Within GW (G0W0@PBE), alpha-PbO is found to have a theoretical direct gap E$_{g}$,dir of 2.283 eV. Experimentally, it has a smallest direct gap of 2.84 eV (300 K, optical absorption).
Within DFT (r2SCAN), cubic perovskite CaTiO$_{3}$ is found to have an atomic volume of 11.5 Å³ per atom. When CaTiO3 (Pnma) is measured, the volume is 11.18 Å³/atom (298 K, diffraction).
A nanosheet of Bi$_{2}$Te$_{3}$ was studied in rSCAN, where its EA equals 4.53 eV.
A nanosheet of WMoS$_{2}$Se$_{2}$ (under an in-plane biaxial strain of +0.8%) was studied in r2SCAN+rVV10 (remark: doubtful), where its valence band maximum below the vacuum level equals 5.59 eV.
KMgF$_{3}$ fluoroperovskite was studied in PBE+D3(BJ), where its conduction-band effective mass equals 0.52 m0.
Within MEAM (force field), monoclinic MnFeCoNi [P2/m, No. 10] (ε$_{biax}$ = -0.75% in the (001) plane) is found to have an atomic volume of 11.4 Å³ per atom.
Within DFT (PBEsol), orthorhombic LiCrTiO$_{4}$ [Imma, No. 74] is found to have an E$_{form}$ of -2.59 eV/atom.
rhombohedral Mn$_{2}$Co$_{4}$GeSb [R-3m, No. 166] was studied in DFT-LDA (remark: doubtful), where its D(E) averaged from about 0.2 eV below to about 0.2 eV above E$_{F}$ equals 0.697 states/eV per atom and its spin polarisation near the Fermi level equals -24.94 %.
Within GW (G0W0@PBE), half-Heusler LiZnP (+1% strain along [001], no Poisson relaxation) is found to have a theoretical direct gap E$_{g}$,dir of 2.399 eV.
Within MACE-MPA-0 (machine-learned potential), trigonal SnSi$_{5}$ [P3m1, No. 156] is found to have a B$_{0}$ of 76 GPa.
orthorhombic Bi$_{2}$PbTiO$_{6}$ [Pmm2, No. 25] was studied in SCAN, where its atomic volume equals 16.8 Å³ per atom.
Within PET-OMat-S (machine-learned potential), orthorhombic MoHfS$_{4}$ [Cmmm, No. 65] is found to have an atomic volume of 20.9 Å³ per atom.
Within PBE+D3(BJ), trigonal TaMoS$_{2}$Se$_{2}$ [P3m1, No. 156] is found to have an a of 3.290 Å, a c of 12.31 Å, a volumetric mass density of 7.182 g cm⁻³ and a mean nearest-neighbor separation of 2.477 Å.
trigonal HfZrTiN$_{3}$ [P3m1, No. 156] (ε$_{biax}$ = +3% in the (0001) plane) was studied in WC, where its theoretical band gap equals 0.00 eV.
Within DFT (PBE), hexagonal ZrFe$_{6}$Ge$_{6}$ [P6/mmm, No. 191] (spin-polarized, FM) is found to have an atomic volume of 13.8 Å³ per atom. As measured, ZrFe6Ge6 (P6/mmm) has a volume of 13.59 Å³/atom (diffraction).
cubic SrPbTi$_{2}$O$_{6}$ [Fm-3m, No. 225] (+1.5% strain along [111], no Poisson relaxation) was studied in DFT (PBE), where its strain energy E$_{s}$ equals 2.379 meV per atom and its σ (uniaxial, tension positive) equals 4.442 GPa.
Within DFT (PBE), monoclinic GeSiN$_{2}$O [Cm, No. 8] (ε$_{biax}$ = -1.5% in the (001) plane) is found to have an atomic volume of 12.9 Å³ per atom.
Within DFT (PBE), cubic Pd [Fm-3m, No. 225] is found to have a volumetric mass density of 11.54 g cm⁻³, a mean nearest-neighbor separation of 2.787 Å, an a of 3.941 Å and a ⟨d$_{NN}$⟩ (Pd site, 12-fold coordination) of 2.787 Å. As measured, it has a density of 12 g/cm³ (at STP) and a = 3.891 Å.
trigonal HfSi$_{7}$C$_{8}$ [P3m1, No. 156] was studied in DFT (PBEsol), where its E$_{form}$ equals -0.19 eV/atom.
Bi2Sb4Te9 [P-3m1] (-1.5% biaxial strain in the (0001) plane) was studied in r2SCAN+D3(BJ), where its theoretical direct gap E$_{g}$,dir equals 0.490 eV.
Within AM05, tetragonal Fe$_{2}$Co$_{2}$PtNi [P4/mmm, No. 123] (remark: doubtful: it includes the strain energy of another functional's geometry) is found to have an E$_{form}$ of 0.04 eV/atom.
Within DFT (PBE), B2 HfCo [Pm-3m, No. 221] (remark: not the ground state) is found to have a mean carrier speed at the Fermi energy of 3.679 10⁵ m/s and a spin polarisation near the Fermi level of -4.40 %.
monoclinic In$_{2}$SbAs [Cm, No. 8] (R3m ordering) was studied in MS2, where its atomic volume equals 31.4 Å³ per atom.
rhombohedral MgSiN$_{2}$ [R3m, No. 160] was studied in BLYP (remark: without LO-TO splitting), where its top zone-centre optical mode equals 996 cm^-1. When MgSiN2 (wurtzite-derived orthorhombic, Pna21) is measured, the highest zone-centre phonon is 1026 cm⁻¹ (powder, Raman).
Within DFT (PBEsol), orthorhombic HfSnO$_{4}$ [P2$_{1}$2$_{1}$2, No. 18] is found to have an atomic volume of 12.0 Å³ per atom.
monoclinic Cr$_{5}$MnO$_{12}$ [C2, No. 5] was studied in DFT (r2SCAN), where its net magnetic moment μ equals 0.72 μB/atom.
orthorhombic Cr$_{3}$GaB$_{4}$ [Pmmm, No. 47] was studied in PET-OMat-S (machine-learned potential) (remark: without LO-TO splitting), where its top zone-centre optical mode equals 908 cm^-1.
orthorhombic BiTaO$_{4}$ [Cmc2$_{1}$, No. 36] was studied in DFT (PBE), where its atomic volume equals 14.5 Å³ per atom. In the lab, BiTaO4 (Pnna) shows a volume of 13.72 Å³/atom (diffraction).
AlNbO4 [I41/a] (at 5 GPa) was studied in DFT (PBEsol), where its atomic volume equals 9.4 Å³ per atom.
Within DFT (r2SCAN), CaMgMn2Bi4 [Pmm2] is found to have an atomic volume of 27.4 Å³ per atom.
Within mBJ, rhombohedral MnCdTe$_{2}$ [R3m, No. 160] (remark: not the ground state; doubtful) is found to have a theoretical band gap of 0.96 eV. In experiments on MnCdTe2 (alloy, F-43m), the band gap is 2.1 eV (293 K, optical absorption edge).
monoclinic Sc$_{2}$Ta$_{2}$Al$_{3}$GaSi$_{4}$ [C2, No. 5] was studied in DFT (r2SCAN), where its D(E) averaged from about 0.4 eV below to about 0.4 eV above E$_{F}$ equals 0.590 states/eV per atom.